Formula & Space group & Case & Functional & Remark & Calculated band gap [eV] & experimental value \\
\hline
HfFeCd₄ & No. 216 & in the HfFeZn₄ lattice & hybrid DFT (HSE06) & - & 0.6 & - \\
manganese & No. 223 & - & PBEsol+DMFT & - & 0.0 & Mn (P4132): band gap = 0 eV (a metal, no gap) \\
Mo3Co2Cu3 & P-62m & - & DFT-PBEsol & - & 0.0 & - \\
Ba₂FePbF₆ & No. 123 & - & PBEsol+DMFT & - & 0.0 & - \\
Dy₂FeRu₃Si₄ & No. 21 & - & PBEsol+DMFT & 4f levels left out & 0.0 & - \\
Mg₅TeSe₄ & No. 71 & - & r2SCAN+SOC & - & 1.4 & - \\
chalcopyrite ZnSiP2 & I-42d & -2.4% biaxial strain in the (110) plane & evGW0@r2SCAN & - & 1.7 & unstrained ZnSiP2 (I-42d): band gap = 2.14 eV (124 K, pseudodirect or indirect, weak, E perpendicular to c, possibly defect-related, absorption) \\
MgK₂SiTeSe₃ & No. 8 & - & r2SCANh & - & 3.2 & - \\